DFT results

Q: What does LDA give for a sheet of ZrSe2 (space group P63mc) (3 layers) (remark: doubtful: the gap is so narrow that the bands may be crossed or inverted)?
A: The calculated smallest direct gap is 0.837 eV.
In the lab, bulk ZrSe2 (P-3m1) shows a smallest direct gap of 1.61 eV.

Q: What does r²SCAN+SOC give for aluminum replacing zinc in ScHfRhZn (space group P4mm, No. 99) (substituted fraction x = 1/8) (remark: doubtful: it includes the strain energy of another functional's geometry)?
A: The substitution energy is -0.27 eV.